Computed values

With rev-vdW-DF2, we obtain for NbO$_{2}$(OCN) in P2$_{1}$/m, No. 11 a volume of 15.2 Å³ per atom. Calculations on SbTeI in C2/m, No. 12 with r2SCAN+D4 yield a volume of 36.3 Å³ per atom. Experiment gives it a volume of 34.63 Å³/atom (diffraction). With DFT (r2SCAN), we obtain for Zr2ReRh in Fm-3m a volume of 17.7 Å³ per atom. With DFT (r2SCAN), we obtain for ordered Cs$_{0.75}$Na$_{0.25}$Ge in Cmcm, No. 63 a volume of 36.1 Å³ per atom.